NO2 [#2] by optPBE-vdW => volume 13.3 Å³/atom; vs observed: NO2 (P21/c): volume 13.54 Å³/atom (228 K, diffraction)